Benchmark for AgCSO3F3 (R-3)

### Volume
| source | value | notes |
|---|---|---|
| expt. | 14.78 Å³/atom | 100 K, diffraction |
| SevenNet-l3i5+D3(BJ) (machine-learned potential) | 14.7 Å³/atom | calculated |
| DFT (LDA) | 13.1 Å³/atom | calculated |
| r2SCAN+D3(BJ) | 13.84 Å³/atom | calculated |
| r2SCAN+rVV10 | 13.82 Å³/atom | calculated |
| optPBE-vdW | 14.48 Å³/atom | calculated |
| HSE06+D3(BJ) | 14.84 Å³/atom | calculated |
| rVV10 | 14.49 Å³/atom | calculated |
| SevenNet-0+D3(BJ) (machine-learned potential) | 14.36 Å³/atom | calculated |
| r2SCAN+D4 | 14.14 Å³/atom | calculated |
| rev-vdW-DF2 | 14.18 Å³/atom | calculated |

### Lattice constant c
| source | value | notes |
|---|---|---|
| expt. | 32.66 Å | 100 K, diffraction |
| r2SCAN+D3(BJ) | 32.55 Å | calculated |

### Lattice constant a
| source | value | notes |
|---|---|---|
| expt. | 5.312 Å | diffraction |
| r2SCAN+D3(BJ) | 5.149 Å | calculated |